Computed values

Task: estimate the WC result for a freestanding sheet of PdZrWS<sub>6</sub> (No. 8) (2 layers) (remark: doubtful).
Answer: work function 6.02 eV

Q: What does GGA-PBEsol give for a (100) film of CoGe (about 11 Å thick, with Pd for the outermost Co)?
A: The work function is 4.72 eV.

Q: What does GGA-PBEsol give for a Cu<sub>3</sub>Sn(0001) slab (No. 194) (4.2 Å film)?
A: The work function is 4.49 eV.

Q: What does DFT-LDA give for the (010) surface of TaW (Cmmm) (13.9 Å film)?
A: The work function is 5.00 eV.

Q: What does PBE+D3(BJ) give for a freestanding sheet of ZnIn<sub>2</sub>S<sub>4</sub> (under +1.2% of biaxial strain in its plane) (remark: doubtful)?
A: The work function is 4.42 eV.

Task: estimate the GGA-PBEsol result for neutral selenium on the gallium site in a sheet of GaSe (36-atom cell) (remark: doubtful).
Answer: work function 5.07 eV

Q: What does PBE+D3(BJ) give for In substituting for Pt (next to 3 Se and 3 Te) in a sheet of Pt2SSe2Te (1 in 8) (remark: doubtful)?
A: The work function is 5.17 eV.

Task: estimate the GGA-PBEsol result for a freestanding sheet of HfZrSe<sub>2</sub>Te<sub>2</sub> (No. 6) (1 layer).
Answer: work function 4.81 eV

Q: What does GGA-PBEsol give for a CaGa(100) slab (No. 63) (5.9 Å film)?
A: The work function is 3.03 eV.

Q: What does GGA-PBEsol give for a zinc-blende GaBi(110) slab (No. 216) (11.2 Å film)?
A: The work function is 4.06 eV.

Task: estimate the GGA-PBE result for a CoFe(010) slab (No. 11) (16.0 Å film).
Answer: work function 4.82 eV

Q: What does GGA-PBE give for a B20-type RhGe(001) slab (7.3 Å film)?
A: The work function is 4.51 eV.

Task: estimate the PBE+D3(BJ) result for a freestanding sheet of MgSn<sub>3</sub>O<sub>4</sub> (No. 8) (2 layers) (remark: doubtful).
Answer: work function 2.90 eV

In experiments on NaFeAs (P4/nmm), the work function is 2.45 eV (on the (001) face, by laser photoemission, on a cleaved crystal).
Task: estimate the GGA-PBEsol result for a NaFeAs(100) slab (No. 129) (7.9 Å film) (remark: doubtful).
Answer: work function 2.99 eV

Task: estimate the GGA-PBE result for an ordered Hf<sub>0.5</sub>Zr<sub>0.5</sub>Se<sub>2</sub>(11-20) slab (No. 166) (5.0 Å film).
Answer: work function 4.70 eV

Task: estimate the GGA-PBE result for a CrPAs(100) slab (No. 12) (7.3 Å film) (remark: doubtful).
Answer: work function 4.49 eV

Task: estimate the r²SCAN result for a CaEu(11-20) slab (No. 187) (11.7 Å film).
Answer: work function 2.54 eV

Task: estimate the GGA-PBE result for the (010) surface of ZrTi3N4 (C2/m) (7.6 Å film).
Answer: work function 2.89 eV

Task: estimate the r²SCAN result for a CuAu-type NaBi(110) slab (19.2 Å film).
Answer: work function 3.11 eV

Task: estimate the GGA-PBE result for an AuCu3-type YIn<sub>3</sub>(111) slab (10.5 Å film).
Answer: work function 3.96 eV

Q: What does GGA-PBEsol give for the (100) surface of YNi2B2C (I4/mmm) (5.3 Å film)?
A: The work function is 4.15 eV.

Q: What does GGA-PBEsol give for a HfZr<sub>2</sub>N<sub>3</sub>(10-10) slab (No. 164) (5.5 Å film)?
A: The work function is 3.80 eV.

Task: estimate the r²SCAN result for a RuGeS(100) slab (No. 31) (4.5 Å film).
Answer: work function 4.55 eV

Experiment gives TiO (phase not stated) a work function of 4.7 eV (photoemission spectroscopy).
Q: What does DFT-LDA give for a monoclinic TiO(010) slab (8.2 Å film)?
A: The work function is 3.07 eV.